Formula  Space group  System  expt.  Theory  Remark  Highest-frequency Γ mode without LO–TO splitting [cm-1]
TiSiO4  Cmmm, orthorhombic  -  -  rigid-ion Morse (force field)  without LO-TO splitting  953
4H-Au  P63/mmc, hexagonal  -  -  rev-vdW-DF2  without LO-TO splitting  147
CdZn3S4  P3m1, trigonal  -  -  DFT (PBEsol)  without LO-TO splitting  343
tetragonal BiOCl  -  pressurized to 8 GPa  -  PET-OMat-S+D3(BJ) (machine-learned potential)  without LO-TO splitting  506
In2GaAlO6  R3, rhombohedral  -  -  MACE-MPA-0 (machine-learned potential)  without LO-TO splitting  629
ScNbN2Br2  P-6m2  -  -  MACE-MPA-0 (machine-learned potential)  without LO-TO splitting  945
Na3Cl2I  P-3m1, trigonal  -  -  DFT (PBE)  without LO-TO splitting  211
Tl2Te5  I4/m, tetragonal  -  -  DFT (PBEsol)  without LO-TO splitting  152
KLaAl2Ge2  Pmm2, orthorhombic  -  -  PET-MAD-S 1.6 (machine-learned potential)  without LO-TO splitting  382
LuF3  P-3m1  -3.6% uniaxial strain along [0001], other dimensions held  unstrained LuF3 (Pnma): highest zone-centre phonon 528 cm⁻¹ (295 K, polarized Raman)  DFT (PBE)  without LO-TO splitting  539
Pb2SnTiO6  P4mm  -  -  DFT (PBEsol)  without LO-TO splitting  749
SrCaNb2O6  P4/mmm, tetragonal  -  -  SevenNet-0 (machine-learned potential)  without LO-TO splitting  659